Calculated properties

- MgGa2SnN4 [Pmn21]: DFT (r2SCAN) atomic volume 12.6 Å³/atom
- intermetallic ZrNiIr [Imma]: DFT (r2SCAN) atomic volume 15.2 Å³/atom
- ZrCoBi [F-43m]: r2SCAN+rVV10 atomic volume 19.5 Å³/atom
- Dy2PdGe (dysprosium palladium germanide) [P2_1/m]: DFT (r2SCAN) atomic volume 22.7 Å³/atom
- AlSiSe [R-3m]: DFT (r2SCAN) atomic volume 24.1 Å³/atom
- Cr2VO6 (chromium vanadium oxide) [P4_2/mnm]: DFT (r2SCAN) atomic volume 9.6 Å³/atom
- CuCrZrSe4 (copper chromium zirconium selenide) [P4_122]: DFT (r2SCAN) atomic volume 21.9 Å³/atom
- CsCrF4 (cesium chromium fluoride) [P-62m]: r2SCAN+U atomic volume 17.2 Å³/atom [lab value: volume 17.28 Å³/atom (293 K, diffraction)]
- intermetallic Mn5ZnGa4 [P4/mmm]: DFT (r2SCAN) atomic volume 14.1 Å³/atom
- Rb2ZnH4 [Pnma]: DFT (r2SCAN) atomic volume 18.4 Å³/atom
- intermetallic Mg3Pd [P6_3/mmc]: DFT (r2SCAN) atomic volume 19.4 Å³/atom [lab value: Mg3Pd (P63cm): volume 19.39 Å³/atom (293 K, diffraction)]
- intermetallic La12Ni5Bi [Immm]: DFT (r2SCAN) atomic volume 29.4 Å³/atom